{"formula": "tetragonal CaTiO3", "sg": "I4/mcm", "xc": "PBE", "volume [Å³/atom]": 11.5, "expt.": "volume = 11.76 Å³/atom (298 K, diffraction)"}
{"formula": "rock-salt GeSe", "sg": "Fm-3m", "xc": "PBE", "volume [Å³/atom]": 22.7, "expt.": "GeSe (Pnma): volume = 22.91 Å³/atom (diffraction)"}
{"formula": "lanthanum yttriate", "sg": "P3m1, No. 156", "case": "uniaxial strain ∥ [0001]: +1%", "xc": "PBEsol", "volume [Å³/atom]": 14.7}
{"formula": "PbCaF4", "sg": "R-3m", "xc": "PBEsol", "volume [Å³/atom]": 15.2}
{"formula": "HfZrO4", "sg": "P-4m2", "case": "+1.2% biaxial strain in the (001) plane", "xc": "r2SCAN", "volume [Å³/atom]": 11.3}
{"formula": "ordered In0.5Ga0.5N", "sg": "P3m1, No. 156", "xc": "PW91", "volume [Å³/atom]": 14.0}
{"formula": "YbSnWO6", "sg": "P4mm, No. 99", "xc": "PBEsol", "volume [Å³/atom]": 13.4}
{"formula": "Hf2ZrNbO8", "sg": "Amm2, No. 38", "case": "biaxially strained by +1% in the (010) plane", "xc": "PET-OMAD-S (machine-learned potential)", "volume [Å³/atom]": 10.9}